Calculated properties

## rock-salt gallium nitride (space group Fm3̄m, no. 225)
HSE06 results
calculated VBM–CBM gap: 1.90 eV
experiment: GaN (P63mc): band gap = 3.39 eV (300 K)

## LaAlTe (space group Cmcm, no. 63)
r²SCAN+rVV10 results
ΔEf: -1.10 eV per atom

## BeGeN2 (space group Pna21)
r²SCANh results
calculated Eg^dir: 5.01 eV
ρ: 4.99 g/cc
energy relative to the most stable decomposition products: -158 meV/atom
experiment: BeGeN2 (Pmc21): band gap = 4.9 eV (powder, diffuse reflectance)

## NaCl-type neodymium antimonide
r²SCAN+rVV10 results
average volume per atom: 32.3 Å3/atom
experiment: volume = 31.54 Å³/atom (diffraction)